Simulation summary

Crystal  Space group  Case  Theory  Remark  Result  experiment
B1 rubidium hydride  -  -  PET-OMAD-S (machine-learned potential)  -  atomic volume 26.1 A^3/atom  volume = 27.35 Å³/atom (298 K, diffraction)
SnGeSTe (010)  Cm  4.2 Å film  HSE06@PBE  -  IP 5.26 eV  -
B11 TiAg  P4/nmm  -  MACE-MPA-0 (machine-learned potential)  -  ΔHf -0.07 eV/atom  formation enthalpy = -3.199 kJ/mol, or -0.01658 eV/atom (powder, direct synthesis calorimetry)
kyanite (Al₂SiO₅)  -  -  PBE+D3(BJ)  -  computed max. energy gap near EF 5.464 eV; computed ε(lowest unoccupied) − ε(highest occupied) 5.464 eV  band gap = 9.4 eV (kyanite, 300 K, normal-incidence specular reflectance)
zinc-blende gallium nitride  -  -  PET-MAD-S 1.6+D3(BJ) (machine-learned potential)  -  atomic volume 11.3 A^3/atom  GaN (P63mc): volume = 11.52 Å³/atom (diffraction)
ThGe₂ (thorium digermanide)  Cmcm  (001) slab, 7.9 Å film  PET-MAD-S 1.6 (machine-learned potential)  -  surface energy 0.97 J/m2  -
MnP-type nickel monosilicide (001)  -  13.8 Å film  PBEsol  -  work function 4.47 eV  NiSi (Pnma): work function = 4.82 eV
alpha-bismuth telluride  -  2D slab, 1 layer  r²SCAN+rVV10  -  CBM depth below vacuum 4.35 eV  Bi2Te3 (R-3m): electron affinity = 5.2 eV
CuGaS2  R-3m  neutral Ga vacancy, 28-atom cell, from the pure elements  r²SCAN  -  E_f 1.41 eV  -
NiAs-type NiBi  P63/mmc  (11-20) surface, 4.1 Å film  r²SCAN  -  work function 3.95 eV  -
BaSeS₃ (001)  P2₁/m  20.4 Å film  PBEsol  -  IP 4.91 eV  -
SnPbGe₂ (11-20)  R3m  4.5 Å film  PBE  -  surface energy 0.46 J/m2  -
MgPb4SnSe4S2  P2/m  -  LDA  doubtful: the cell and its end members may not have kept one structure  ΔH_mix relative to MgPb₄SnS₆ (P2/m) and MgPb₄SnSe₆ (P2/m) 11.06 meV atom⁻¹  -
Tl₂O (thallium(I) oxide)  R-3m  2D slab, 1 layer  HSE03  -  computed Eg 1.27 eV  -
Pt₂GeSi (100)  Pmn2₁  3.6 Å film  PBEsol  doubtful  mean density of states in a window of roughly ±0.2 eV centred on EF 0.471 states/eV per atom  -
BiSbSTe₂  R3m  2D slab, 3 layers  PBE+D3(BJ)  -  energy of cleavage 0.57 J/m2  -
NbWReS₆  -  2D slab  PBE  -  IP 5.73 eV  -
L10 PtMn  -  Zn incorporated on the Pt sublattice, 1 in 16  PBEsol  not the ground state  mean density of states in a window of roughly ±0.4 eV centred on EF 0.686 states/eV per atom; spin polarization ratio near the Fermi energy -5.40 %; total magnetic moment per cell 66.81 Bohr magnetons; largest local spin magnetic moment μ_spin 3.712 Bohr magnetons  -
Mg₄ZnO₅  C2/m  -  MACE-MPA-0+D3(BJ) (machine-learned potential)  -  Hill shear modulus 109.2 GPa; Young's modulus (Voigt–Reuss–Hill average) 267.4 GPa  -
AgSe  F-43m  neutral Se vacancy defect, 32-atom cell, Ag-rich  PBEsol  doubtful  E_f 0.64 eV  -
Mo₃VS₈  P-6m2  Br incorporated on the S sublattice (site 2 of 4), 12.5% Br  LDA  doubtful  mean density of states in a window of roughly ±0.4 eV centred on EF 0.103 states/eV per atom  -
rhombohedral cesium germanium chloride (11-20)  R3m  7.7 Å film  r²SCAN  -  IP 6.06 eV  -
ScInN2  R-3m  neutral In vacancy, 28-atom cell  r²SCAN  doubtful: the moment doesn't fit the electron count, so bands are partly filled on this k-mesh  total magnetic moment per cell 2.266 Bohr magnetons; largest local spin magnetic moment μ_spin 0.209 Bohr magnetons  -
gamma-indium monoselenide  -  As incorporated on the Se sublattice (site 1 of 2), 1 in 14  LDA  doubtful: it includes the strain energy of another functional's geometry  substitutional energy 1.44 eV  -